{"formula": "C15 Ir₂Y", "sg": "Fd3̄m", "xc": "HSE06, corrected for spin-orbit coupling", "heat of formation [eV/atom]": -0.9, "observed": "formation enthalpy -178.2 kJ/mol (powder, direct synthesis calorimetry at 1473 K)"}
{"formula": "clinopyroxene CrLiGe₂O₆", "sg": "P2₁/c", "xc": "DFT-r2SCAN", "μ_spin(Cr) [Bohr magnetons]": 2.37, "observed": "ordered moment 2.33 μB (for Cr)"}
{"formula": "xenotime TbPO₄", "xc": "AM05", "average volume per atom [Å^3/atom]": 12, "observed": "volume 12.19 Å³/atom (diffraction)"}
{"formula": "rocksalt PbSe", "sg": "Fm3̄m", "xc": "DFT-PBE", "average volume per atom [Å^3/atom]": 30, "observed": "volume 28.45 Å³/atom (120 K, diffraction)"}
{"formula": "rocksalt EuS", "xc": "vdW-DF-cx", "remark": "the same as without the splitting, since it is a metal in vdW-DF-cx", "maximum Gamma-point phonon wavenumber with the LO-TO correction [cm^-1]": 221, "observed": "zone-centre LO phonon 266.5 cm⁻¹ (cubic, IR measurement)"}
{"formula": "La3Se4", "sg": "I-43d", "xc": "HSEsol", "magnetization M [μB/atom]": 0.0}
{"formula": "zinc-blende InP", "sg": "F-43m", "xc": "HSE06+D3", "calculated direct gap Eg^dir [eV]": 1.59, "observed": "band gap 1.34 eV (cubic, 293 K)"}
{"formula": "In₃CuK₂Se₆", "sg": "C2/c", "xc": "r2SCAN+D3", "average volume per atom [Å^3/atom]": 29, "observed": "volume 28.88 Å³/atom (293 K, diffraction)"}
{"formula": "HoMnO3", "sg": "P63cm", "xc": "DFT-r2SCAN", "remark": "4f moments left out", "magnetization M [μB/atom]": 0.3}
{"formula": "spinel Sn3N4", "sg": "Fd-3m", "xc": "rev-vdW-DF2", "average volume per atom [Å^3/atom]": 13}
{"formula": "delta-WC", "xc": "LAK", "average volume per atom [Å^3/atom]": 11, "observed": "volume 10.38 Å³/atom (300 K, diffraction)"}
{"formula": "NdB4", "sg": "P4/mbm", "xc": "vdW-DF2", "lattice parameter along the a axis [Å]": 7.310, "cell parameter along the c axis [Å]": 4.183, "observed": "a = 7.219, c = 4.102 Å (tetragonal)"}